{"compound": "tetragonal HfRu2P2", "space_group": "I4/mmm", "method": "PBEsol", "remark": "without LO-TO splitting", "highest zone-center phonon frequency [cm-1]": 554}
{"compound": "tetragonal PbFe2S4", "space_group": "I4/m", "method": "SevenNet-l3i5 (machine-learned potential)", "remark": "doubtful: it relaxed to a cell whose proportions differ from the given one's by over 8%; without LO-TO splitting", "highest zone-center phonon frequency [cm-1]": 484}
{"compound": "rhombohedral Sc6TeO12", "space_group": "R-3", "method": "r2SCAN", "lattice constant a [Å]": 9.253, "lattice constant c [Å]": 8.735, "density [g/cm³]": 4.533, "mean distance to the nearest neighbour [Å]": 1.996, "experiment": "a = 9.245, c = 8.734 Å (rhombohedral, 298 K, powder XRD)"}
{"compound": "rhombohedral ZnIn2GeO6", "space_group": "R3", "method": "r2SCAN", "lowest optical phonon at the zone centre (negative if imaginary) [cm⁻¹]": 108.2, "mean electronic relative permittivity": 4.299, "long-wavelength refractive index (mean over directions)": 2.074, "birefringence (extraordinary less ordinary index)": -0.054}
{"compound": "NaMg2AlS4", "space_group": "I-42m", "system": "-2.4% biaxial strain in the (100) plane", "method": "r2SCAN", "energy relative to the unstrained cell [meV/atom]": 5.614, "mean in-plane stress, positive in tension [GPa]": -1.697}
{"compound": "Mg3Sc4Hf", "space_group": "P4/mmm", "method": "r2SCAN+rVV10+SOC", "volume [Å³/atom]": 23.2}
{"compound": "trigonal SiP (silicon phosphide)", "space_group": "P-3m1", "method": "HSE06+D3(BJ)", "calculated band gap [eV]": 1.03, "experiment": "SiP (Cmc21): band gap = 1.71 eV"}
{"compound": "trigonal SrScAu2Ga2", "space_group": "P-3m1", "method": "MACE-MPA-0 (machine-learned potential)", "shear modulus (Hill average) [GPa]": 30.97, "Young's modulus (Hill average) [GPa]": 79.44, "elastic constant C11 [GPa]": 132.0, "elastic constant C12 [GPa]": 61.81, "elastic constant C13 [GPa]": 29.56, "elastic constant C33 [GPa]": 76.37}
{"compound": "monoclinic TiSe3 (titanium triselenide)", "space_group": "P2_1/m", "method": "HSE06+D3(BJ)", "formation energy [eV/atom]": -0.98}
{"compound": "rhombohedral PbBi2TiO6", "space_group": "R3", "system": "in the PbBi2ZrO6 lattice", "method": "MACE-MPA-0 (machine-learned potential)", "remark": "without LO-TO splitting", "highest zone-center phonon frequency [cm-1]": 545}
{"compound": "tetragonal IrIn6", "space_group": "P4/mmm", "system": "+1.5% (110) biaxial strain", "method": "PET-MAD-S 1.6 (machine-learned potential)", "lowest optical phonon at the zone centre (negative if imaginary) [cm⁻¹]": 16.42}
{"compound": "tetragonal Sc3ZrCu2", "space_group": "P4/mmm", "system": "-1.2% (001) biaxial strain", "method": "PBEsol", "volume [Å³/atom]": 18.3}
{"compound": "Nb2Rh2BiSb", "space_group": "P-4m2", "method": "PBEsol", "volume [Å³/atom]": 19.9}
{"compound": "zinc blende boron nitride", "system": "+0.8% (110) biaxial strain", "method": "PET-MAD-S 1.6 (machine-learned potential)", "energy relative to the unstrained cell [meV/atom]": 2.344, "mean in-plane stress, positive in tension [GPa]": 7.772}
{"compound": "trigonal GeHf2Te3", "space_group": "P-3m1", "method": "optB88-vdW", "remark": "without LO-TO splitting", "highest zone-center phonon frequency [cm-1]": 169}
{"compound": "β-SrBr2", "space_group": "Fm-3m", "method": "r2SCAN", "density [g/cm³]": 4.044, "mean distance to the nearest neighbour [Å]": 3.207, "lattice constant a [Å]": 7.407, "mean distance from Br to its 4 nearest neighbours [Å]": 3.207, "experiment": "SrBr2 (P4/n): density = 4216 kg/m³, or 4.216 g/cm³ (297 K)"}
{"compound": "trigonal SiGe4C", "space_group": "P3m1", "system": "+2.25% uniaxial strain parallel to [1-100]", "method": "GFN1-xTB (tight binding)", "volume [Å³/atom]": 20.4}
{"compound": "tetragonal MnPd5P", "space_group": "P4/mmm", "method": "PBEsol", "remark": "without LO-TO splitting", "highest zone-center phonon frequency [cm-1]": 342}
{"compound": "BaB2GeO6", "space_group": "R-3", "system": "-0.75% uniaxial strain along [0001]", "method": "r2SCAN", "energy relative to the unstrained cell [meV/atom]": 0.160, "uniaxial stress, positive in tension [GPa]": -0.579}
{"compound": "tetragonal Sc3ZrSn2", "space_group": "P-4m2", "method": "r2SCAN", "density [g/cm³]": 5.403, "mean distance to the nearest neighbour [Å]": 3.007, "lattice constant a [Å]": 4.260, "lattice constant c [Å]": 7.848, "mean distance from the Sn site to its 9 nearest neighbours [Å]": 3.049}
{"compound": "monoclinic Zr2RhGe", "space_group": "P2_1/m", "method": "PBEsol", "density of states within about 0.2 eV of the Fermi level [states/eV per atom]": 0.783, "shear modulus (Hill average) [GPa]": 53.16, "Young's modulus (Hill average) [GPa]": 142.5, "Poisson's ratio (Hill average)": 0.340, "longitudinal speed of sound in a polycrystal [km/s]": 5.213, "transverse speed of sound in a polycrystal [km/s]": 2.564}
{"compound": "tetragonal HfRuCuSi2", "space_group": "I-4m2", "method": "r2SCAN", "lowest optical phonon at the zone centre (negative if imaginary) [cm⁻¹]": 114.9}
{"compound": "hexagonal ordered Ca2NCl0.5I0.5", "space_group": "P-6m2", "system": "P = 8 GPa", "method": "LDA", "calculated smallest direct gap [eV]": 2.236}
{"compound": "orthorhombic BaAg2SnS4", "space_group": "I222", "system": "-3.6% uniaxial strain parallel to [010]", "method": "HSE06", "calculated band gap [eV]": 1.37, "experiment": "unstrained BaAg2SnS4 (I222): band gap = 1.77 eV (powder, UV-Vis-NIR diffuse reflectance)"}